Calculations on Ta6Mn5Fe (Immm) with r2SCAN meta-GGA yield a volume of 14.1 Å^3/atom.

With r2SCAN meta-GGA, we obtain for In2Pd6As (P-62m) a volume of 16.5 Å^3/atom.

With r2SCAN meta-GGA, we obtain for AlMoV (P3m1) a volume of 14.6 Å^3/atom.

Calculations on Al2AuPt2 (P4/mbm) with r2SCAN meta-GGA yield a volume of 15.4 Å^3/atom.

With r2SCAN meta-GGA, we obtain for CoMn3 (Immm) a volume of 12.9 Å^3/atom.

With r²SCAN+U, we obtain for NiSrF5 (C2/c) a volume of 15.2 Å^3/atom.

Calculations on CuNiMg4 (P6222) with r2SCAN meta-GGA yield a volume of 17.2 Å^3/atom.

With r2SCAN meta-GGA, we obtain for Co2NbSc2 (Immm) a volume of 16.9 Å^3/atom.

With r2SCAN meta-GGA, we obtain for OsRbO4F (C2/m) a volume of 22.6 Å^3/atom.

Calculations on Cs2U3PuO12 (R-3m) with r2SCAN meta-GGA yield a volume of 19.6 Å^3/atom.

With r²SCAN+U, we obtain for Cr2Am(P2O7)2 (P-1) a volume of 12.7 Å^3/atom.

Calculations on Ca2AgO2(AsO4) (Cmc21) with r2SCAN meta-GGA yield a volume of 14.5 Å^3/atom.

Calculations on Cu2PtLa2 (C2/m) with r2SCAN meta-GGA yield a volume of 23.2 Å^3/atom.

With r2SCAN meta-GGA, we obtain for GaPt6Y2 (C2/m) a volume of 18.1 Å^3/atom.

With r²SCAN+rVV10, we obtain for BiBa4I5 (Immm) a volume of 48.3 Å^3/atom.

Calculations on AuAg2BaBr8 (P-1) with r²SCAN+rVV10 yield a volume of 30.9 Å^3/atom.

With r²SCAN+rVV10, we obtain for Ag3SiSe4 (I-42m) a volume of 24.6 Å^3/atom.

With r2SCAN meta-GGA, we obtain for VTiCuS4 (Pmma) a volume of 17.5 Å^3/atom.

With r2SCAN meta-GGA, we obtain for Li6B4O9 (P21/c) a volume of 9.2 Å^3/atom. Measurements on Li6B4O9 (P21/c) find a volume of 9.33 Å³/atom (293 K, diffraction).

With r²SCAN+U+rVV10, we obtain for Co3TeO8 (C2/c) a volume of 10.6 Å^3/atom.

Calculations on Cu3Pb3Sr3O8Cl (Pm) with r²SCAN+U+rVV10 yield a volume of 16.0 Å^3/atom.

Calculations on AcCa2KTe4 (P2/m) with r²SCAN+rVV10 yield a volume of 35.5 Å^3/atom.

With r2SCAN meta-GGA, we obtain for FeHfP (P-62m) a volume of 14.0 Å^3/atom.

Calculations on C28H28P6 (P-1) with r²SCAN+rVV10 yield a volume of 10.5 Å^3/atom.